Simulation summary

| Crystal | Symmetry | Case | Theory | Remark | Result | measured |
|---|---|---|---|---|---|---|
| CaLi2Sn2Y | P-3m1, No. 164 | - | OFR2 | - | density of electronic states g(E) within roughly 0.2 eV on either side of the Fermi level 0.448 states/eV per atom | - |
| MnO6SSr | P312, No. 149 | - | TM | - | E_form -1.86 eV atom⁻¹ | - |
| MnNi5Al | P4/mmm | - | PBEsol | not the ground state | E_form -0.05 eV atom⁻¹ | - |
| Pt2Sn3 | P21/m | +1.5% biaxial strain in the (010) plane | r2SCAN | - | volume per atom 23.0 Å^3/atom | unstrained Pt2Sn3 (P63/mmc): volume 21.08 Å³/atom (diffraction) |
| ZrAuIn | P42/mmc | - | PBEsol | - | density of electronic states g(E) within roughly 0.4 eV on either side of the Fermi level 0.716 states/eV per atom; energy relative to the F-43m ordering 322.7 meV per atom | - |
| CoRu7 | R-3m, No. 166 | - | AM05 | - | density of electronic states g(E) within roughly 0.2 eV on either side of the Fermi level 1.432 states/eV per atom; spin polarisation near the Fermi level -10.53 %; highest spin magnetic moment among all atomic sites 1.284 μ_B | - |
| ordered Hf0.5Zr1.5ZnAl3 | R3m, No. 160 | - | PET-OMat-S (machine-learned potential) | - | C44 88.06 GPa; ν_VRH 0.183; aggregate compressional wave velocity VP 6.269 km s⁻¹; shear sound speed (polycrystalline) 3.903 km s⁻¹; Debye temperature (elastic) 494.6 K | - |
| Cr3Ga2 | P4/mbm, No. 127 | - | PBEsol | not the ground state | total magnetic moment per atom 0.40 Bohr magnetons per atom | - |